DFT results

When AlMg₂AgS₄ (I4̄2m, no. 121) is calculated with r²SCAN+rVV10, the ρ_calc is 2.98 g/cc, the formation energy with respect to competing phases is 24 meV per atom and the E_coh is 4.13 eV/atom.

When Mn₈Y₇SbTe₈O₄₈ (P1̄, no. 2) is calculated with r²SCAN+U, the formation energy from the elements is -2.2 eV/atom.

We ran r2SCAN meta-GGA on ordered AlAs₀.₅P₀.₅ (P4̄m2, no. 115) and found that its r2SCAN electronic dielectric constant is 7.75.

We ran an optimally tuned hybrid (PBE-based, with a spin-orbit correction) on monoclinic Y2O3 (C2/m) and found that its calculated energy difference ΔEg between the smallest direct and fundamental band gaps using the optimally tuned (OT) hybrid is 0.22 eV.

We ran r²SCAN+rVV10 on a ZnCd₂MgSe₄(103) slab (I4̄, no. 82) and found that its surface energy σ is 0.7 J m-2.

We ran r2SCAN meta-GGA on Hf2Ta3Si4 (Pnma) and found that its bulk modulus B is 195 GPa.

When CdCuF₄ (I4/mcm, no. 140) is calculated with r²SCAN+rVV10, the atomic volume is 12 Å³ per atom. Experimentally, CdCuF4 (I4/mcm) has a volume of 12.21 Å³/atom (293 K, diffraction).

We ran r2SCAN meta-GGA on a Ti₆ON(101̄1) slab (P3̄1c, no. 163) and found that its surface energy σ is 2.4 J m-2.

We ran HSE06 hybrid DFT on AuI (P4₂/ncm, no. 138) and found that its calculated minimum direct band gap is 2.61 eV and its calculated Eg (with SOC) is 1.96 eV.

When MoSn₃Hf₁₂O₃₂ (C2, no. 5) is calculated with r2SCAN meta-GGA, the formation energy from the elements is -3.3 eV/atom.

When AgV₁₅C₈ (Cm, no. 8) is calculated with r2SCAN meta-GGA, the magnetic moment is 0.0 μB per atom.

We ran a hydrogen-like model (on r²SCAN+rVV10's band mass) on the Cu interstitial (Cuᵢ) in CdHg₂MgSe₄ (I4̄2m, no. 121) (remark: a hydrogen-like estimate) and found that its donor level below the CBM is 0.01 eV and its depth ΔE of the deepest defect level from the closer of Ec and Ev is 0.01 eV.

When a Zn-for-Si substitution (ZnSi) in SiSe₂ (Ibam, no. 72) is calculated with the study of a defect (r²SCAN+rVV10, against HSE06's band edges, with one trapped carrier's self-interaction removed), the defect formation energy at mid-gap under the most favorable growth conditions is 1.43 eV.

When chernovite (YAsO₄) is calculated with HSE06 hybrid DFT, the calculated band gap is 6.1 eV.

We ran DFT (PBEsol) on AuHf (P4/nmm, no. 129) and found that its ρ_calc is 16.55 g/cc, its formation energy with respect to competing phases is -19 meV per atom and its D(EF) is 0.51 per eV per atom.

We ran r2SCAN meta-GGA on delafossite PtCoO₂ and found that its bulk modulus B is 264 GPa.